DFT results

Calculations on indium (In) (I4/mmm, tetragonal) (pressure: 2 GPa) with RPBE yield a theoretical band gap of 0.0 eV. Experimentally, In (I4/mmm) at ambient pressure has a band gap of 0 eV (a metal, no gap).
With r²SCAN, we obtain for face-centered cubic copper (+3% (110) biaxial strain) a theoretical band gap of 0.0 eV. In the lab, unstrained Cu (Fm-3m) shows a band gap of 0 eV (a metal, no gap).
With PBE0@PBE, we obtain for NaLiNb₂O₆ (R3, rhombohedral) a theoretical band gap of 5.8 eV.
With PBE, we obtain for MgCd3Zn4O8 (Pm) (+0.75% uniaxial strain along [001]) a theoretical band gap of 0.4 eV.
Calculations on ZrRuAs (P6̄2m, hexagonal) with PBE yield a theoretical band gap of 0.0 eV. Measurements on it find a band gap of 0 eV (a metal, no gap).
Calculations on BiIn₃O₆ (R3, rhombohedral) with LDA (VWN) yield a theoretical band gap of 1.7 eV.
Calculations on wurtzite GaAs (P63mc) (+2.4% uniaxial strain along [0001]) with B3LYP yield a theoretical band gap of 1.4 eV. Measurements on GaAs (phase not stated) find a band gap of 1.43 eV (low-temperature grown).
Calculations on hafnium oxide (HfO₂) (P4₂/nmc, tetragonal) (pressure: 2.5 GPa) with GW (G0W0@PBE) yield a theoretical band gap of 6.3 eV. In experiments on HfO2 (amorphous) at ambient pressure, the band gap is 5.7 eV (electron energy loss spectroscopy).
With PBE0@PBE, we obtain for In2Ga3AlP6 (Cm) a theoretical band gap of 2.7 eV.
With HSEsol, we obtain for lead scandium tantalate (Pb₂ScTaO₆) (Pmm2, orthorhombic) a theoretical band gap of 3.4 eV.
With HSE06, we obtain for hexagonal diamond Si (P63/mmc) (+1.5% biaxial strain in the (0001) plane) a theoretical band gap of 1.0 eV. In the lab, unstrained Si (4-layer polytype, P63/mmc) shows a band gap of 1.2 eV (optical transmission).
With HSE06@PBE, we obtain for h-boron nitride (P6₃/mmc, hexagonal) (under uniaxial strain of +3.6% in the [11̄00] direction, other dimensions fixed) a theoretical band gap of 4.6 eV. Measurements on unstrained BN (hexagonal, P63/mmc) find a band gap of 5.8 eV (direct).
With HSE06@PBE, we obtain for ZrSi₇C₈ (P3m1, trigonal) a theoretical band gap of 1.4 eV.
With revPBE+D3(BJ), we obtain for GaAlO₃ (Cm, monoclinic) (+1% (100) biaxial strain) a theoretical band gap of 2.9 eV. As measured, GaAlO3 (alloy, R-3c) has a band gap of 6.45 eV (film, XPS energy-loss onset).
Calculations on SnHgS2 (R3m) with PBE yield a theoretical band gap of 0.5 eV.
Calculations on a two-dimensional structure of In₂PBr (in-plane ε_xx = ε_yy = +1.2%) with GLLB-SC (remark: doubtful: the k-points may have missed a band edge, or a crossing of bands) yield a theoretical band gap of 0.5 eV.
With PBE+D3(BJ), we obtain for HfZrS4 (P-3m1) (-2.4% biaxial strain in the (0001) plane) a theoretical band gap of 0.6 eV.
With PBEsol, we obtain for Zr₅Te₄ (I4/m, tetragonal) a theoretical band gap of 0.0 eV.
Calculations on BiSbAs₂O₁₀ (P1̄, triclinic) (-1% (100) biaxial strain) with WC yield a theoretical band gap of 1.0 eV.
Calculations on AuTe₂Cl (Cmcm, orthorhombic) with PBEsol yield a theoretical band gap of 0.0 eV.
With vdW-DF-cx, we obtain for SrRuO3 (I4/mcm) (-2.4% biaxial strain in the (001) plane) a theoretical band gap of 0.0 eV. When unstrained SrRuO3 (Pnma) is measured, the band gap is 0 eV (a metal, no gap).
Calculations on Ge₄N₄OS (Cm, monoclinic) (uniaxial strain ∥ [010]: -2%) with PBE+D3 yield a theoretical band gap of 2.9 eV.
Calculations on ordered Cd₀.₅Zn₀.₅S (P4̄m2, tetragonal) (with the lattice vectors of CdZnSe₂) with r²SCAN yield a theoretical band gap of 1.5 eV.
With r2SCAN+rVV10, we obtain for Pd₂CuSn (Pmm2, orthorhombic) a theoretical band gap of 0.0 eV.
With PBEsol, we obtain for Ba₂TiRuO₆ (Fm3̄m, cubic) a theoretical band gap of 0.0 eV.
Calculations on ordered Ga₀.₅Al₁.₅O₃ (R3, rhombohedral) (+0.75% (0001) biaxial strain) with HSE06@PBE yield a theoretical band gap of 6.9 eV. Experimentally, Ga0.5Al1.5O3 (alloy, R-3c) has a band gap of 7.88 eV (film, XPS energy-loss onset).
Calculations on CaF2 (Fm-3m) (-1.2% biaxial strain in the (001) plane) with HSE06@PBE yield a theoretical band gap of 9.6 eV. When unstrained CaF2 (Fm-3m) is measured, the band gap is 12.0 eV (approximate value).
Calculations on TiHfCO (R3m, rhombohedral) with PBEsol yield a theoretical band gap of 0.0 eV.
With AM05, we obtain for beta-tridymite SiO2 (P63/mmc) (-1.2% biaxial strain in the (0001) plane) a theoretical band gap of 6.3 eV. Experimentally, unstrained SiO2 (amorphous, fused silica) has a band gap of 9.0 eV (298 K).
With PBEsol, we obtain for Sc2PBr (Fmmm) (at 3 GPa) a theoretical band gap of 0.0 eV.
Calculations on A-type scandium oxide with PBE yield a theoretical band gap of 3.4 eV. In the lab, Sc2O3 (Ia-3) shows a band gap of 5.7 eV.
With r2SCAN+rVV10, we obtain for GeSiCSn (Pmn21) (-1% uniaxial strain along [001]) a theoretical band gap of 0.4 eV.